Simulation summary

We ran DFT (PBEsol) on Zn₃S₂Te (P3m1) and found that its volume is 22.0 Å^3/atom.
We ran r2SCAN meta-GGA on InAlN₂ (R3̄m) (under biaxial strain of -0.8% in the (112̄0) plane) and found that its volume is 10.3 Å^3/atom.
We ran DFT (PBEsol) on Ni2CuAl (I4/mmm) (-1% biaxial strain in the (001) plane) and found that its volume is 11.1 Å^3/atom.
When CdI2-type HfSe₂ (at 1 GPa) is calculated with r²SCAN+D3(BJ), the volume is 24.5 Å^3/atom.
Experiment gives unstrained La2CuO4 (Cmce) a volume of 13.58 Å³/atom (diffraction). We ran HSE06 hybrid DFT on T′-La₂CuO₄ (I4/mmm) (under biaxial strain of +2% in the (110) plane) and found that its volume is 14.7 Å^3/atom.
When NaLuSe2 (R-3m) is calculated with HSE06 hybrid DFT, the volume is 24.8 Å^3/atom.
In experiments on GaSe (P63/mmc), the volume is 24.24 Å³/atom (diffraction). When GaSe (C2/m) is calculated with optB86b-vdW, the volume is 24.7 Å^3/atom.
We ran DFT (PBEsol) on LiAgAl₂Te₂Se₂ (C2) and found that its volume is 26.1 Å^3/atom.
Measurements on unstrained MoB (I41/amd) find a volume of 10.23 Å³/atom (diffraction). When MoB (I41/amd) (-0.8% biaxial strain in the (100) plane) is calculated with r2SCAN meta-GGA, the volume is 10.2 Å^3/atom.
We ran PET-MAD-S 1.6 (machine-learned potential) on YZrAg2 (Amm2) and found that its volume is 22.1 Å^3/atom.
In the lab, unstrained CuAlO2 (R-3m) shows a volume of 10.04 Å³/atom (diffraction). We ran r2SCAN meta-GGA on delafossite CuAlO2 (R-3m) (-0.8% uniaxial strain along [11-20]) and found that its volume is 9.8 Å^3/atom.
When SrCaO₂ (R3̄m) is calculated with DFT-LDA, the volume is 14.6 Å^3/atom.
When LaIr₂SiAs (I4mm) is calculated with MS-PBEl, the volume is 17.7 Å^3/atom.
When CdHgZn₂S₄ (P4̄2m) is calculated with SOGGA, the volume is 21.8 Å^3/atom.
We ran r²SCAN+D3(BJ)-ATM on In₂Al₂N₃P (Cm) ([001] axis strained uniaxially by +1%) and found that its volume is 15.0 Å^3/atom.
We ran HISS on Pb₄SnS₄Se (R3̄m) (under biaxial strain of -2% in the (0001) plane) and found that its volume is 25.9 Å^3/atom.